- Hf$_{2}$GeS$_{4}$Se$_{2}$ in Cm: DFT-LDA (remark: doubtful: the gap is so narrow that the bands may be inverted) hole conductivity effective mass (directional harmonic mean) 0.348 m₀
- PtNiCuAl$_{3}$ in P4mm: HSE06 hybrid DFT volume per atom 13 Å3/atom
- PdCuSbO in P4/nmm: MACE-MPA-0 (machine-learned potential) (remark: without LO-TO splitting) highest optical phonon frequency at Γ 521 cm⁻¹
- MgBePH in P3m1: HSEsol calculated band gap 0.0 eV
- Cs$_{2}$NaInH$_{6}$ in Fm$\bar{3}$m, at 3 gigapascals: DFT (PBEsol) static ε$_{r}$ 9
- NiPt$_{5}$Cu$_{4}$Ga$_{2}$ in C2/m: MACE-MPA-0 (machine-learned potential) volume per atom 14 Å3/atom
- CsNaAg2Te2 in P-3m1: r²SCAN+D3(BJ) ΔE$_{f}$ -0.7 eV/atom
- Cd5HgSe3Te3 in P3m1: DFT (PBEsol) stiffness matrix element C44 11.59 GPa, Poisson's ratio (Voigt–Reuss–Hill average) 0.364, longitudinal sound velocity v$_{l}$ (polycrystalline) 3.217 km/s, transverse elastic wave velocity in the polycrystal 1.488 km/s, Θ$_{D}$ (elastic) 158.6 K
- In$_{3}$Ga$_{2}$Al$_{2}$As$_{7}$ in R3m, keeping the In$_{3}$Ga$_{2}$Al$_{2}$P$_{7}$ lattice: PBE0 calculated E$_{g}$ (direct) 1.967 eV
- BNbO$_{4}$ in F$\bar{4}$3m, (001) biaxial strain, ε = +1%: r2SCAN meta-GGA (remark: without LO-TO splitting) highest optical phonon frequency at Γ 1125 cm⁻¹
- SrCr$_{2}$Sb$_{2}$ in P$\bar{3}$m1: DFT (PBEsol) bulk modulus B 50 GPa
- FrNa$_{2}$I$_{2}$Br in Cm: PET-MAD-S 1.6 (machine-learned potential) ΔE$_{f}$ -1.7 eV/atom
- La$_{5}$Ag in P4/mmm, (110) biaxial strain, ε = +2%: r2SCAN meta-GGA relative change in the (110) interplanar spacing -2.083 %
- SnBiSe$_{3}$ in R$\bar{3}$: BEEF-vdW CBM effective mass 0.12 m₀
- MnFe$_{2}$ in Cmcm, (100) biaxial strain, ε = +1.2%: PET-OMat-S (machine-learned potential) (remark: without LO-TO splitting) highest optical phonon frequency at Γ 267 cm⁻¹
- Tl2ZrF6 in P-3m1, +3% biaxial strain in the (0001) plane: HSE06+BSE E$_{b}$ (lowest direct exciton) 0.858 eV, optical gap (lowest bright exciton) 5.452 eV, refractive index at λ = 589 nm from the Bethe–Salpeter equation 1.901
- TiZr$_{2}$Si$_{2}$ in P4/mbm, keeping the TiTa$_{2}$Si$_{2}$ lattice: DFT (PBEsol) density of states within about 0.2 eV of the Fermi energy 0.872 states/eV per atom
- CsCaAs in P4/nmm: r2SCAN meta-GGA density 3.683 g/cm3, average nearest-neighbor distance ⟨d$_{NN}$⟩ 3.234 Å, a-axis lattice constant 5.189 Å, c lattice constant 8.303 Å, mean bond length between the Ca site and its 4 nearest neighbours 2.978 Å
- Cs2K2BeAs2 in R-3m: r2SCAN meta-GGA lowest zone-centre optic mode frequency (negative when imaginary) 29.91 cm⁻¹, average lattice thermal conductivity at room temperature 0.589 W/mK, phonon thermal conductivity κ$_{ph}$ in the plane normal to c at room temperature 0.652 W/mK, c-axis κ$_{lat}$ at room temperature 0.465 W/mK, isotopically pure lattice thermal conductivity κ$_{pure}$ at room temperature, averaged over x, y and z 0.590 W/mK
- 3R β-CuCNS in R3m: r²SCAN+D4 (remark: without LO-TO splitting) highest optical phonon frequency at Γ 2205 cm⁻¹ [expt.: highest zone-centre phonon = 2173 cm⁻¹ (3-layer polytype, powder, Raman)]
- ordered Rb$_{0.5}$Cs$_{0.5}$Br in R$\bar{3}$m: r2SCAN meta-GGA calculated band gap 4.9 eV
- Ti$_{3}$S$_{3}$Se$_{2}$Te in R3, +2.4% uniaxial strain parallel to [0001]: r²SCAN+D3(BJ) (remark: without LO-TO splitting) highest optical phonon frequency at Γ 363 cm⁻¹
- MgY$_{3}$Si$_{2}$ in P4/mmm: MS-B86bl calculated band gap 0.0 eV
- ordered In$_{0.2}$Ga$_{0.8}$Sb in R3m, (0001) biaxial strain, ε = -1.2%: DFT (PBEsol) lowest zone-centre optic mode frequency (negative when imaginary) 27.85 cm⁻¹